ZrO2 (Pca21): theory against experiment

Volume. Calculations give 11.36 Å³/atom with vdW-DF3-opt2, 11.29 Å³/atom with PBE0, 11.37 Å³/atom with PET-MAD-S 1.6 (machine-learned potential), 11.75 Å³/atom with LAK, 11.29 Å³/atom with HSE06, 11.39 Å³/atom with r2SCAN, 10.95 Å³/atom with LDA, 11.05 Å³/atom with HSEsol, 11.81 Å³/atom with SevenNet-l3i5 (machine-learned potential), 11.6 Å³/atom with PBE, 11.24 Å³/atom with PBEsol, 11.6 Å³/atom with SevenNet-l3i5+D3(BJ) (machine-learned potential), 11.62 Å³/atom with MACE-MPA-0+D3(BJ) (machine-learned potential) and 11.41 Å³/atom with rigid-ion Morse (force field). In the lab it is 11.28 Å³/atom (diffraction).